Computed values

K<sub>3</sub>Cr<sub>2</sub>P<sub>3</sub>S<sub>12</sub> (space group P2<sub>1</sub>/c, #14) by revPBE (remark: it relaxed far from the starting structure; in its own antiferromagnetic order) → net magnetization 0.00 μB per atom
hexagonal MnPtGa by vdW-DF2 → enthalpy of formation -0.33 eV per atom
EuBiW<sub>2</sub>O<sub>9</sub> (space group Pnma, #62) by r2SCAN meta-GGA → enthalpy of formation -2.38 eV per atom
B1 RbCl by vdW-DF-cx → calculated bandgap 5.09 eV; vs experiment: band gap = 8.29 eV
C15 ScNi<sub>2</sub> by r2SCAN0 → Sc spin moment 0.52 μB, Ni spin moment 0.64 μB
IrAs3 (space group Im-3) by vdW-DF-cx → bulk modulus B 141 GPa; vs experiment: bulk modulus = 150 GPa (skutterudite)
chalcopyrite CdGeAs<sub>2</sub> by vdW-DF-cx → a 5.969 Å, unit cell dimension c 11.285 Å; vs experiment: a = 5.943, c = 11.217 Å (tetragonal)
rhombohedral perovskite LaAlO<sub>3</sub> by BLYP → a 5.468 Å, unit cell dimension c 13.325 Å; vs experiment: a = 3.792 Å (pseudocubic, 298 K, pseudocubic cell)
fergusonite LaNbO<sub>4</sub> (space group C2/c, #15) by PBE0 → a 7.384 Å, lattice constant b 11.560 Å, unit cell dimension c 5.228 Å, lattice angle β 131.56 °; vs experiment: a = 5.558, b = 11.529, c = 5.201 Å (monoclinic fergusonite, 300 K, I2/a setting, powder XRD, on the paper's own axes)
CeRh3 (space group Pm-3m) by HSE06 hybrid DFT → a 4.006 Å; vs experiment: a = 4.023 Å (Cu3Au type)
orthorhombic Sb<sub>2</sub>S<sub>3</sub> by BEEF-vdW → c<sub>33</sub> 27.4 GPa, c<sub>44</sub> 21.3 GPa, c<sub>66</sub> 2.8 GPa
YNiC<sub>2</sub> (space group Amm2, #38) by rev-vdW-DF2 → a 3.576 Å, lattice constant b 4.501 Å, unit cell dimension c 5.991 Å; vs experiment: a = 3.573, b = 4.508, c = 6.035 Å (orthorhombic CeNiC2-type, Amm2 setting, powder XRD, on the paper's own axes)
Li2WO4 (space group R-3) by revPBE → mean atomic volume 14.8 Å3/atom; vs experiment: volume = 13.61 Å³/atom (diffraction)
NiO (space group Fm-3m, #225) by optB88-vdW → bulk modulus B 201 GPa; vs experiment: bulk modulus = 199 GPa (powder, high-pressure X-ray diffraction)
alpha-CoI2 (space group P-3m1) by AM05 (remark: it relaxed far from the starting structure) → mean atomic volume 46.7 Å3/atom
fluorite EuF<sub>2</sub> by BLYP → enthalpy of formation -3.91 eV per atom; vs experiment: formation enthalpy = -1188 kJ/mol